Calculated properties

Calculations on the La-Au-Zn compound La₂AuZn in P4/mmm, #123 (+2.4% biaxial strain in (001), no Poisson relaxation) with PBEsol yield a density of states within about 0.2 eV of the Fermi energy of 0.983 states/eV per atom.
With mBJ, we obtain for Zn₇S₄Se₃ in R3m, #160 a directionally averaged hole effective mass (harmonic mean) of 0.576 m_e.
With MACE-MPA-0 (machine-learned potential), we obtain for TaNbSi₂ (tantalum niobium silicide) in R-3m, #166 an isotropic shear modulus μ (Hill approximation) of 93.07 GPa, an aggregate Young's modulus Y (VRH) of 219.8 GPa, an elastic constant C11 of 236.0 GPa, an elastic constant C12 of 26.39 GPa, an elastic constant C13 of 82.36 GPa and an elastic constant C33 of 178.6 GPa.
Calculations on HfTi3O8 in C222 with HSEsol yield a computed Eg^dir of 3.680 eV.
Calculations on Ag₄AsF in R-3m, #166 (under an applied pressure of 5 GPa) with PBEsol yield an a of 4.677 Å, a lattice constant c of 15.07 Å, a crystal density of 9.166 g/cm³, a mean distance to the closest neighbouring atom of 2.428 Å, a smallest first-neighbour distance of arsenic of 2.579 Å and a longest As bond length in the first coordination shell of 2.710 Å.
With TPSS, we obtain for corundum-type Lu₂S₃ (remark: doubtful: the result may have an error that comes from the set-up or the analysis) a directionally averaged hole effective mass (harmonic mean) of 0.464 m_e.
Calculations on ZnTe (zinc telluride) in F-43m, #216 with PET-MAD-S 1.6 (machine-learned potential) yield a formation enthalpy of -0.60 eV/atom. Experimentally, ZnTe (F-43m) has a formation enthalpy of -119.2 kJ/mol (zincblende, 298 K).
Calculations on MgZnO₂ (magnesium zinc oxide) in P3m1, #156 with rigid-ion Morse (force field) yield a mean atomic volume of 11.8 Å^3/atom.
Calculations on InGaAl₂N₄ (indium gallium aluminum nitride) in P-42m, #111 with PET-OMat-S (machine-learned potential) yield a formation enthalpy of -0.79 eV/atom.
With GW (G0W0@PBE), we obtain for WMoSe₄ (tungsten molybdenum selenide) in P-6m2, #187 (under an applied pressure of 4 GPa) a computed band-gap energy of 1.05 eV. As measured, Mo0.5W0.5Se2 (monolayer, P63/mmc) has an optical gap of 1.57 eV (monolayer, 300 K, photoluminescence).
With r2SCAN, we obtain for AgTaO3 in R-3c a ΘD (elastic) of 426.6 K.
With PBEsol, we obtain for zinc-blende GaBi in F-43m a mean atomic volume of 31.7 Å^3/atom.
With r2SCAN+rVV10, we obtain for Sn2GeSi5 in Pm (remark: doubtful: the gap is so narrow that the bands may be crossed or inverted) a computed Eg^dir of 0.198 eV.
Calculations on a sheet of Mn2PBiS6 with HSE06 yield a magnetization M of 0.80 Bohr magnetons per atom.
Calculations on Fe₃Ge (iron germanide) in Pm-3m, #221 with MS2 yield a density of states within about 0.2 eV of the Fermi energy of 0.551 states/eV per atom, an average vF of 3.011 10⁵ m/s, a spin polarization near the Fermi level of -25.69 % and a max. atomic spin moment ms of 2.208 μB. Experimentally, Fe3Ge (Pm-3m) has an ordered moment of 2.2 μB (for Fe, by magnetisation measurements).
Calculations on the Yb-Cr-Mn-Bi compound YbCrMnBi₂ in P3m1, #156 with PBE (remark: 4f moments left out) yield a magnetization M of 0.09 Bohr magnetons per atom.
Calculations on Rb₂SrSnIBr₅ in Pmmm, #47 (under an applied pressure of 0.5 GPa) with LDA yield a mean atomic volume of 38.3 Å^3/atom.
With HSE06@PBE, we obtain for Ca₃PF₃ in Pm-3m, #221 a computed Eg^dir of 3.431 eV.
With r2SCAN, we obtain for NbSiC2 in P3m1 (+2% biaxial strain in the (0001) plane) an a of 3.288 Å, a lattice constant c of 10.79 Å, a crystal density of 4.769 g/cm³, a mean distance to the closest neighbouring atom of 1.968 Å, a smallest first-neighbour distance of carbon of 1.867 Å and a longest C bond length in the first coordination shell of 2.179 Å.
Calculations on spinel CdAl₂O₄ (uniaxial [001] strain of +1.6%) with MACE-MPA-0 (machine-learned potential) yield a mean atomic volume of 10.8 Å^3/atom.
Calculations on In₄GaAlSb₆ (indium gallium aluminum antimonide) in Cm, #8 with PET-MAD-S 1.6 (machine-learned potential) yield a bulk modulus B0 of 45 GPa.
Calculations on ScInN₂ (scandium indium nitride) in R-3m, #166 (under an applied pressure of 8 GPa) with PBEsol yield a mean atomic volume of 11.4 Å^3/atom.
With r2SCAN, we obtain for a freestanding sheet of HfMoSe₄ (hafnium molybdenum selenide) (same cell size and shape as VMoSe₄) a density of states within about 0.2 eV of the Fermi energy of 0.429 states/eV per atom.
With PBE+D3(BJ), we obtain for NbSe₂ (niobium selenide) in P6₃/mmc, #194 (under an applied pressure of 1 GPa) a volumetric change of -1.873 %.